DFT results

Experimentally, NbFeB (P-62m) has a volume of 11.22 Å³/atom (diffraction). r2SCAN predicts that NbFeB (P-62m) has an atomic volume of 11.1 Å3/atom. When Zn2SiO4 (R-3) is measured, the volume is 12.42 Å³/atom (diffraction). r2SCAN gives Zn2SiO4 (R-3) (no spin) an atomic volume of 12.4 Å3/atom. r2SCAN predicts that Ni4Pt5 (C2/m) has an atomic volume of 13.4 Å3/atom. r2SCAN predicts that CrVS3 (R-3) has an atomic volume of 17.3 Å3/atom. r2SCAN predicts that SrBaO<sub>2</sub> (Fd-3m, No. 227) has an atomic volume of 19.2 Å3/atom. r2SCAN predicts that Al<sub>2</sub>La<sub>3</sub>Ge<sub>2</sub> (Immm, No. 71) (spin polarization neglected) has an atomic volume of 26.2 Å3/atom. optB86b-vdW gives PdSeI (P4<sub>2</sub>/mmc, No. 131) an atomic volume of 26.6 Å3/atom. r2SCAN predicts that InNi<sub>4</sub>Sb<sub>12</sub> (Im-3, No. 204) has an atomic volume of 23.3 Å3/atom.